First-principles data

1. bct Sn (I4/mmm), started as Immm: GFN1-xTB (tight binding) V/N 19.8 A^3/atom [measured: volume = 29.51 Å³/atom (diffraction)]